Simulation summary

## NbMo5 (Cmmm)
r²SCAN results
calculated bandgap energy: 0.00 eV

## (HF)₃(NO₂F) (P1, No. 1)
rev-vdW-DF2 results
calculated bandgap energy: 4.55 eV

## Cs₂Ba₂SnTe (P2₁/m, No. 11)
DD-r²SCANH with spin-orbit coupling results
calculated bandgap energy: 1.03 eV

## Zn₄P₂Se (I4̄m2, No. 119)
DD-r²SCANH with spin-orbit coupling results
calculated bandgap energy: 1.20 eV

## AgNO3·H2O (C2)
r²SCAN+D4 results
calculated bandgap energy: 2.25 eV

## Cu₂Nb₈O₂₁ (C2/m, No. 12)
HSE06 results
calculated bandgap energy: 2.12 eV
expt.: band gap 1.65 eV (powder, UV-vis diffuse reflectance)

## rhombohedral CsGeCl3 (R3m)
HSE06 results
calculated bandgap energy: 3.14 eV

## Ba2YTaO6 (I4/m)
r²SCAN results
calculated bandgap energy: 4.09 eV
expt.: Ba2YTaO6 (Fm-3m): band gap 4.6 eV (powder, diffuse reflectance)

## skutterudite IrSb₃
r²SCAN results
calculated bandgap energy: 0.36 eV

## HfZr2Cl6 (Cm)
HSE06 with spin-orbit coupling results
calculated bandgap energy: 1.36 eV

## PrGaO3 (Pnma)
HSE06 results
remark: 4f levels left out
calculated bandgap energy: 5.49 eV

## KYS2 (R-3m)
DD-r²SCANH with spin-orbit coupling results
calculated bandgap energy: 4.08 eV
expt.: KYS2 (R-3m): band gap 4.01 eV (doped, band edge in photoluminescence excitation)

## BaPtSb (P6̄m2, No. 187)
r²SCAN+rVV10 results
calculated bandgap energy: 0.00 eV
expt.: band gap 0 eV (a metal, no gap)

## NaIn(OH)₄ (P1, No. 1)
HSE06 results
calculated bandgap energy: 4.85 eV

## Sn₂O(SO₄) (C2/m, No. 12)
r²SCAN results
calculated bandgap energy: 2.77 eV

## LiMgN (P4/nmm, No. 129)
rev-vdW-DF2 results
calculated bandgap energy: 2.40 eV
expt.: LiMgN (alloy, Fm-3m): band gap 3.3 eV

## Cs₃Ge₃BrCl₈ (Cm, No. 8)
HSE06 results
calculated bandgap energy: 2.25 eV

## LaBi₃S₆ (P2₁/m, No. 11)
HSE06 results
calculated bandgap energy: 1.91 eV

## GaAl4GeSb4 (I-4)
r²SCAN results
calculated bandgap energy: 0.00 eV

## rhombohedral KAsF6 (R-3)
r²SCAN results
calculated bandgap energy: 6.55 eV

## Na₂O₂ (P4/mbm, No. 127)
HSE06 results
calculated bandgap energy: 3.98 eV

## Zn₁₀As₂S₁₃ (Cm, No. 8)
r²SCAN+rVV10 results
calculated bandgap energy: 1.94 eV

## SrYInTe₃ (C2/m, No. 12)
HSE06 results
calculated bandgap energy: 1.13 eV

## CsYCdSe₃ (Cmcm, No. 63)
HSE06 results
calculated bandgap energy: 3.14 eV
expt.: optical gap 2.54 eV (for light along the 11.1 Å axis, at an unstated temperature, by optical absorption, on a single crystal)

## FrLi(N₃)₂ (I4̄2d, No. 122)
HSE06 results
calculated bandgap energy: 5.64 eV

## NbS₂ICl (P1̄, No. 2)
HSE06 results
calculated bandgap energy: 2.24 eV

## AgTaSe₂ (P6₃mc, No. 186)
r²SCAN+rVV10 results
calculated bandgap energy: 0.00 eV

## GeAs2Te4 (R-3m)
HSE06 results
calculated bandgap energy: 0.45 eV

## RbSn3As3 (Pnma)
HSE06 results
calculated bandgap energy: 0.98 eV

## Na2Ag2I (R-3m)
r²SCAN+rVV10 results
calculated bandgap energy: 0.00 eV

## Cs₂NaSbCl₆ double perovskite (Fm3̄m, No. 225)
DD-RSH-CAM with spin-orbit coupling results
calculated bandgap energy: 5.20 eV

## KAl(SeO4)2 (P-3)
HSE06 results
calculated bandgap energy: 5.85 eV